First-principles data

ScCaGe [Pnma, no. 62] by r²SCAN => bulk modulus 57 GPa
PdBe3Al2 [P63/mmc] by GGA-PBEsol => bulk modulus 134 GPa
V$_3$CuO$_8$ [P$\bar{1}$, no. 2] by r²SCAN => bulk modulus 58 GPa
Sc$_{12}$C$_5$S$_7$ [C2/m, no. 12] by r²SCAN => bulk modulus 127 GPa
NbSe2 [R-3m] by r2SCAN+D4 => bulk modulus 37 GPa [experiment: NbSe2 (P63/mmc): bulk modulus 41 GPa]
TiZr [Amm2, no. 38] by r²SCAN => bulk modulus 103 GPa [experiment: TiZr (alloy, P63/mmc): bulk modulus 93.4 GPa (298 K, ultrasonic sound velocities)]
W$_3$VSe$_5$S$_3$ [R3m, no. 160] by r2SCAN+rVV10 => bulk modulus 54 GPa
BeZnO$_2$ [I$\bar{4}$2d, no. 122] by r²SCAN => bulk modulus 183 GPa